Computed values

Task: estimate the r2SCAN result for tetragonal ordered Rb₀.₇₅Na₀.₂₅Au (I4̄m2).
Answer: average volume per atom 34 A^3/atom

Q: What does PBE give for Pb3IF5 (Cm)?
A: The average volume per atom is 22 A^3/atom.

Task: estimate the r2SCAN+D4 result for CuBr (R3m).
Answer: average volume per atom 20 A^3/atom
In experiments on CuBr (F-43m), the volume is 23.03 Å³/atom (diffraction).

Task: estimate the r2SCAN+rVV10 result for tetragonal Cs₂ZnPdF₆ (I4/mmm).
Answer: average volume per atom 17 A^3/atom

Task: estimate the r2SCAN result for Be(BF4)2 (I-42d).
Answer: average volume per atom 15 A^3/atom

Q: What does PBE give for monoclinic NaSbS₂ (sodium antimony disulfide) (P2/c)?
A: The average volume per atom is 24 A^3/atom.
Experimentally, NaSbS2 (P-1) has a volume of 23.95 Å³/atom (diffraction).

Q: What does r2SCAN give for Rb2HgSn (Cmcm)?
A: The average volume per atom is 42 A^3/atom.

Q: What does r2SCAN give for rhombohedral Zr₂VCo₃ (R3̄m)?
A: The average volume per atom is 14 A^3/atom.

Task: estimate the r2SCAN+rVV10 result for monoclinic Cs₂H₂S₃O₁₁ (C2).
Answer: average volume per atom 16 A^3/atom

Task: estimate the r2SCAN+U+rVV10 result for trigonal MnTiI₂Cl₂ (P3̄m1).
Answer: average volume per atom 28 A^3/atom

Task: estimate the r2SCAN+D4 result for rhombohedral C₃PN₃ (R3m).
Answer: average volume per atom 23 A^3/atom

Q: What does PBE give for CaF2-type PtIn₂?
A: The average volume per atom is 23 A^3/atom.
Experiment gives PtIn2 (Fm-3m) a volume of 21.37 Å³/atom (diffraction).

Task: estimate the r2SCAN+rVV10 result for monoclinic CsScTi₂O₆ (C2/m).
Answer: average volume per atom 15 A^3/atom

Q: What does r2SCAN give for monoclinic Cd₂AsCl₂ (P2₁/c)?
A: The average volume per atom is 26 A^3/atom.
Experimentally, it has a volume of 25.63 Å³/atom (diffraction).

Task: estimate the r2SCAN+U result for tetragonal Ra₁₁VO₁₃ (P4/mmm).
Answer: average volume per atom 21 A^3/atom

Task: estimate the r2SCAN+rVV10 result for orthorhombic TiVI₆ (Fdd2).
Answer: average volume per atom 35 A^3/atom

Q: What does PBE give for CoRuF6 (P312)?
A: The average volume per atom is 17 A^3/atom.

Task: estimate the r2SCAN result for tetragonal Fe₂Co₄ZnAs (P4/mmm).
Answer: average volume per atom 11 A^3/atom

Task: estimate the r2SCAN result for A15 Nb₃Pt.
Answer: average volume per atom 17 A^3/atom
In the lab, Nb3Pt (Pm-3n) shows a volume of 17.16 Å³/atom (diffraction).

Task: estimate the r2SCAN result for orthorhombic TaRhSi (Pnma).
Answer: average volume per atom 14 A^3/atom
Experimentally, it has a volume of 14.51 Å³/atom (diffraction).

Task: estimate the r2SCAN result for MnPdZnAl (F-43m).
Answer: average volume per atom 14 A^3/atom

Task: estimate the r2SCAN result for monoclinic AgSO₃F (silver(I) fluorosulfate) (P2₁).
Answer: average volume per atom 14 A^3/atom

Q: What does r2SCAN+rVV10 give for orthorhombic CuFe₄S₄ (Pmmn)?
A: The average volume per atom is 17 A^3/atom.

Task: estimate the r2SCAN result for trigonal SrLuO₂F (P3̄m1).
Answer: average volume per atom 14 A^3/atom

Task: estimate the HSE06 result for rhombohedral Sc₂(BO₃)F₃ (R32).
Answer: average volume per atom 11 A^3/atom

Task: estimate the r2SCAN result for tetragonal Fe₇Rh₂Pd₃ (P4̄m2).
Answer: average volume per atom 13 A^3/atom

Task: estimate the r2SCAN0 result for tetragonal ordered Cs₀.₅Li₀.₅Cl (P4/nmm).
Answer: average volume per atom 28 A^3/atom

Task: estimate the r2SCAN+rVV10 result for tetragonal ordered Rb₀.₂K₀.₈Cl (I4/m).
Answer: average volume per atom 35 A^3/atom

Q: What does r2SCAN give for rock-salt europium(II) selenide (Fm3̄m)?
A: The average volume per atom is 29 A^3/atom.
When it is measured, the volume is 29.66 Å³/atom (diffraction).

Task: estimate the LAK result for KLi2P (Pmmn).
Answer: average volume per atom 21 A^3/atom

Task: estimate the r2SCAN+rVV10 result for rhombohedral Sr₂Cd₂P₂Te (R3̄m).
Answer: average volume per atom 27 A^3/atom

Q: What does r2SCAN+U give for rhombohedral NiCo₃GeO₈ (R3m)?
A: The average volume per atom is 10 A^3/atom.